Benchmark for L10 ZnPt

Lattice constant a: calculated: PBE 2.875 Å; r2SCAN 2.848 Å; PBEsol 2.836 Å | experiment: 2.864 Å (diffraction)
Volume: calculated: MS2 13.88 Å³/atom; SCAN 13.78 Å³/atom; PBEsol 13.96 Å³/atom; HSE06 14.28 Å³/atom; PET-OMAD-S (machine-learned potential) 13.94 Å³/atom; r2SCAN 14.15 Å³/atom; MS-PBEl 14.02 Å³/atom; SevenNet-l3i5 (machine-learned potential) 14.67 Å³/atom; PET-OMat-S (machine-learned potential) 14.62 Å³/atom; r2SCAN-L 14.51 Å³/atom; HSE12 14.24 Å³/atom; LDA 13.55 Å³/atom; PBE 14.62 Å³/atom; PET-MAD-S 1.6 (machine-learned potential) 14.16 Å³/atom | experiment: 14.40 Å³/atom (diffraction)
Lattice constant c: calculated: PBE 3.537 Å; PBEsol 3.474 Å; r2SCAN 3.463 Å | experiment: 3.51 Å (diffraction)